Computed values

formula	symmetry	case	theory	result	experimental value
tetragonal Ag2CdSnTe4	#121	(211) surface	r2SCAN+rVV10	γ_surf 0.4 J/m^2	-
tetragonal Cu2CdSiS4	#121	-	r2SCANh	formation enthalpy -0.7 eV/atom	-
rhombohedral Te4O9	#148	-	r2SCAN+rVV10	elastic shear modulus 30 GPa; E-modulus 76 GPa	-
orthorhombic Y3Ag4Sn4	#71	-	DFT (r2SCAN)	formation enthalpy -0.5 eV/atom	-
La4NCl5	C2/m	(100) surface	r2SCAN+rVV10	γ_surf 0.3 J/m^2	-
orthorhombic Bi2TeSe2	#62	gap: HSE06, wavelength: 589, thickness: 500	r2SCAN with independent particles and HSE06's gap, at long wavelengths	long-wavelength refractive index (IPA) 4.03; zero-frequency birefringence at the independent-particle level 0.626	-
orthorhombic BaSnS3	#62	-	r2SCAN+rVV10	calculated density 4.79 g/cm³; decomposition energy (negative if stable) -18 meV per atom; atomization energy per atom 4.36 eV/atom	BaSnS3 (monoclinic): density = 4.14 g/cm³ (experimental)
C2F6	C2/m	(130) surface	r2SCAN+rVV10	γ_surf 0.1 J/m^2	-
double perovskite Ca2InOsO6	-	-	hybrid DFT (HSE06)	calculated VBM–CBM gap 2.4 eV	-
antiperovskite Ca3BiN	#221	-	Kwant, on bands from HSE06 with spin-orbit coupling	tunnel diode peak current density JP 4.7 log₁₀ of A/cm²; zero-bias tunneling resistance -6.3 log₁₀ of Ω cm²; reverse tunneling current at VR = 0.3 V 6.3 log₁₀ of A/cm²	-
β-Cd3TeO6	-	-	DD-RSH-CAM with spin-orbit coupling	calculated Eg^dir − Eg (DD-RSH-CAM) 0.05 eV	-
orthorhombic Ni5ZrO4(BO3)2	#26	-	r2SCAN+U	maximum longitudinal piezoelectric strain coefficient 2.3 pC/N; e33,max 0.50 C/m²; maximum effective transverse piezoelectric coefficient e31,f 0.20 C/m²; dh 1.2 pC/N; minimum principal piezoelectric strain coefficient for a field along the polar axis -0.74 pC/N; max. piezoelectric shear coefficient d_shear 4.7 pC/N	-
orthorhombic AgMgInSe3	#20	temperature: 300	DFT (r2SCAN)	lattice thermal conductivity along the most conductive direction at 300 K (BTE, r2SCAN) 1.41 W/(m·K); average LTC at 300 K excluding isotope scattering, from r2SCAN Boltzmann transport calculations 1.16 W/(m·K); proportion of heat-carrying phonon scattering due to four-phonon interactions in an r2SCAN BTE calculation at 300 K 33.1 %; cutoff MFP giving half of the total lattice thermal conductivity at 300 K by the BTE with the r2SCAN meta-GGA 46.7 nm; κL along a at 300 K (BTE, r2SCAN) 0.89 W/(m·K); b-axis κl at T = 300 K obtained by solving the BTE with the r²SCAN functional 1.14 W/(m·K)	-
chalcopyrite ZnSnAs2	-	(101) surface	DFT (r2SCAN)	γ_surf 0.7 J/m^2	-
tetragonal HgSnAs2	#122	-	r2SCAN+rVV10	net magnetization 0.0 Bohr magnetons per atom	-
tetragonal SmTiGe	#139	-	DFT (r2SCAN)	calculated density 6.79 g/cm³; density of states at the Fermi level 0.41 per eV per atom	-
LiTlPbO4	Imma	temperature: 300, mass of: Tl, mass: 114.8	Boltzmann equation in r2SCAN, with Tl's mass set to 114.8	coherence fraction κC/(κP + κC) at 300 K from r2SCAN BTE calculations with one element's mass modified 12.94 %; four-phonon contribution to the total scattering rate of heat-carrying phonons at 300 K with one element's mass modified (BTE, r2SCAN) 14.0 %; phonon MFP at 50% κL accumulation at 300 K from the r2SCAN BTE with the atomic mass of one element modified 12.0 nm; r2SCAN phonon thermal conductivity in the a direction at 300 K from Boltzmann transport theory with one element's mass artificially altered 3.93 W/(m·K); κL along b at 300 K (r2SCAN, phonon BTE, modified mass for one element) 2.98 W/(m·K); r²SCAN Boltzmann transport lattice thermal conductivity κ_lat along c at 300 K with an artificial mass for one element 3.16 W/(m·K)	-
AlTe	P63/mmc	-	AMSET without the carriers' screening of phonons (r2SCAN's bands fitted to HSE06's, with spin-orbit coupling)	AMSET hole drift mobility at T = 300 K 214 cm² V⁻¹ s⁻¹; AMSET-calculated p-type power factor maximized over carrier concentration at 300 K 5.3 μW/(cm K²); S (AMSET, p = 10¹⁹ cm⁻³, T = 300 K) 201 μV/K; maximum p-type thermoelectric figure of merit at 300 K (assumed κL) 0.14; μh (AMSET, 300 K, second-best axis) 89 cm² V⁻¹ s⁻¹; polar optical phonon scattering rate of holes in the pure crystal at 300 K 19.2 per ps	-
tetragonal PtTe	#131	-	DFT (r2SCAN)	calculated density 10.09 g/cm³; decomposition energy (negative if stable) 71 meV per atom; atomization energy per atom 4.29 eV/atom; density of states at the Fermi level 0.09 per eV per atom	-
calcite-type InBO3	R-3c	-	r2SCAN+rVV10 with independent particles and HSE06's gap, at long wavelengths	zero-frequency birefringence at the independent-particle level 0.080; long-wavelength refractive index (IPA) 1.79	refractive index = 1.7756 (at 589.3 nm, along c, minimum-deviation prism)
hexagonal Sr4Nb2O9	#176	(0001) surface	DFT (r2SCAN)	ionization potential (IP) 3.8 eV	-
Tb4Ni3Rh	Pmm2	-	DFT (r2SCAN)	elastic shear modulus 21 GPa; E-modulus 59 GPa	-
monoclinic CuTa2Te4	#6	-	vdW-DF3-opt2	formation enthalpy -0.3 eV/atom	-
rhombohedral Zn2ScSbO6	#146	-	r2SCANh	calculated min. direct gap 4.16 eV; calculated E_gap with SO coupling 4.01 eV; calculated density 5.90 g/cm³; decomposition energy (negative if stable) 46 meV per atom	-